Simulation summary

When zinc oxide (ZnO) (F-43m) (+2.4% biaxial strain in (001), no Poisson relaxation) is calculated with DFT (PBE) (remark: without LO-TO splitting), the highest zone-center phonon frequency is 333 cm-1. Experiment gives unstrained ZnO (P63mc) a highest zone-centre phonon of 551.7 cm⁻¹ (single crystal, 10 K, inelastic neutron scattering).

When LaRu3B2 (P6/mmm) is calculated with PET-OMAD-S (machine-learned potential), the elastic constant C44 is 82.77 GPa, the highest zone-centre vibration of the computed cell is 662.7 cm⁻¹, the Poisson's ratio (Hill average) is 0.334, the longitudinal speed of sound in a polycrystal is 5.746 km/s, the transverse speed of sound in a polycrystal is 2.869 km/s and the elastic Debye temperature is 404.0 K.

When MgGeN2 (R-3m) is calculated with SevenNet-l3i5 (machine-learned potential), the shear modulus (Hill average) is 87.51 GPa, the Young's modulus (Hill average) is 225.6 GPa, the elastic constant C11 is 342.3 GPa, the elastic constant C12 is 148.4 GPa, the elastic constant C13 is 62.32 GPa and the elastic constant C33 is 375.9 GPa.

We ran PET-OMAD-S+D3(BJ) (machine-learned potential) on ordered GaSe0.5S0.5 (R3m) and found that its volume is 21.4 Å³/atom.